First-principles data

BaHSI (P63mc) by WC => average volume per atom 32 Å^3/atom
ordered PbS$_{0.4}$Se$_{0.6}$ (R3m) by PET-OMAD-S (machine-learned potential) => average volume per atom 35 Å^3/atom
FeAl$_3$ (P4$_2$/mnm) by LDA (remark: doubtful: the gap is so narrow that the bands may be crossed or inverted) => computed smallest valence-to-conduction band gap at the same k-point 0.708 eV
Ga$_3$As$_2$Sb (P3m1) by r²SCAN (remark: without LO-TO splitting) => highest phonon wavenumber at q = 0 (without LO–TO splitting) 260 cm-1
ZnTiF$_6$ (Fm$\bar{3}$m), biaxially strained by +3% in the (001) plane, cell otherwise fixed by PET-MAD-S 1.6 (machine-learned potential) => E$_{strain}$ 16.11 meV/atom, half-trace of the in-plane stress tensor (compression negative) 5.317 GPa
Be2CdZn2S5 (R3m), at 4 GPa by HSE => computed smallest valence-to-conduction band gap at the same k-point 3.309 eV
Co$_2$FeSi (Fm$\bar{3}$m), -1.2% axial strain in the [001] direction by r²SCAN => computed bandgap energy 0.0 eV
Mg$_2$Pb$_3$S$_3$Se$_2$ (R$\bar{3}$m) by LDA (remark: doubtful: it includes the strain energy of another functional's geometry) => formation energy from the elements -0.9 eV per atom
NiV (Pm$\bar{3}$m), at the lattice parameters of MoV by r²SCAN => computed bandgap energy 0.0 eV
RaTiO3 (Pm-3m) by GGA-PBEsol => average high-frequency dielectric constant 6.935, direction-averaged n(0) 2.633, refractive index difference n$_e$ − n$_o$ 0.000
Hf$_2$ZrPbO$_8$ (I$\bar{4}$) by GGA-PBEsol => elastic-constant Debye temperature T$_D$ 345.5 K
ordered Ge$_{0.75}$Si$_{0.25}$ (R3m) by GGA-PBEsol => average volume per atom 22 Å^3/atom
Rb$_5$AuO$_2$Te (P4/mmm) by SevenNet-l3i5 (machine-learned potential) => second-order elastic constant C$_{44}$ 5.49 GPa, Poisson's ratio from the Hill-averaged bulk and shear moduli 0.316, polycrystalline longitudinal elastic wave velocity v$_l$ 2.716 km s⁻¹, transverse acoustic velocity v$_T$ in polycrystalline form 1.407 km s⁻¹, elastic-constant Debye temperature T$_D$ 143.6 K
MnCo (Pm$\bar{3}$m), biaxial ε$_∥$ = +1.2%, (110) plane by MEAM (force field) => E$_{strain}$ 2.686 meV/atom, half-trace of the in-plane stress tensor (compression negative) 3.075 GPa
ordered In$_{0.5}$Ga$_{0.5}$S (Pmn2$_1$) by r2SCAN0 => computed bandgap energy 3.6 eV
Zr$_3$S$_5$Te (P3m1), -1.5% axial strain in the [11$\bar{2}$0] direction by LDA => average volume per atom 22 Å^3/atom
Cs4SeTe (R-3m) by PET-OMat-S (machine-learned potential) => formation energy from the elements -1.1 eV per atom
ordered Sr$_{0.25}$Ca$_{0.75}$O (P$\bar{4}$3m) by r²SCAN => density 3.025 g/cm^3, average nearest-neighbor distance ⟨d$_{NN}$⟩ 2.283 angstrom, lattice constant a 5.304 angstrom, mean separation ⟨d⟩ between calcium and its 4 closest neighbors 2.269 angstrom, mean separation ⟨d⟩ between strontium and its 4 closest neighbors 2.385 angstrom
TiP-type ZrAs by SCAN+rVV10 => average volume per atom 20 Å^3/atom; vs expt.: volume = 20.16 Å³/atom (diffraction)
SrNi$_2$Zn$_3$ (P6/mmm) by MS0 => formation energy from the elements -0.2 eV per atom
Pb$_3$SnS$_4$ (C2/m) by SevenNet-l3i5 (machine-learned potential) (remark: without LO-TO splitting) => highest phonon wavenumber at q = 0 (without LO–TO splitting) 234 cm-1
Al$_2$B (P$\bar{3}$m1) by rVV10 => average volume per atom 14 Å^3/atom
Sr2SiF8 (C2/m) by WC => effective mass of electrons 0.56 m_e
Mg$_3$Rh$_2$Cu (Cmmm) by HSEsol => bulk modulus 114 GPa